## FePdCu [#44]
DFT (r2SCAN) results
V/N: 13.0 Å^3/atom

## KCo2Te2 [#65], double counting: fixed, kelvin: 600
PBEsol+DMFT at 600 K with a fixed double counting, paramagnetic results
DMFT mass enhancement: 3.2
DMFT electronic specific heat coefficient per formula unit: 76.3 mJ/(mol K²)
largest PM-state long-lived site magnetic moment along one axis calculated with DMFT: 1.3 μB
maximum DMFT instantaneous local moment √⟨m_z²⟩: 1.78 μB

## HoInH [#123]
DFT (r2SCAN) results
remark: 4f moments left out
magnetization M: 0.16 μB/atom

## Cs4SrBi2 [#132]
r²SCAN+rVV10 results
volumetric mass density: 5.02 g/cm^3
energy relative to the most stable decomposition products: 7 meV/atom
cohesive energy of the solid: 2.14 eV/atom

## LiCoBO3 [#2]
DFT (r2SCAN) results
magnetization M: 0.00 μB/atom

## RbInSe2 (rubidium indium diselenide) [#122]
r²SCAN+rVV10 results
magnetization M: 0.00 μB/atom

## LiCd2AlO4 [#82]
r²SCANh results
magnetization M: 0.00 μB/atom

## LaB3O6 (lanthanum metaborate) [#146]
hybrid DFT (HSE06) results
V/N: 8.7 Å^3/atom
experiment: LaB3O6 (C2/c): volume = 10.53 Å³/atom (diffraction)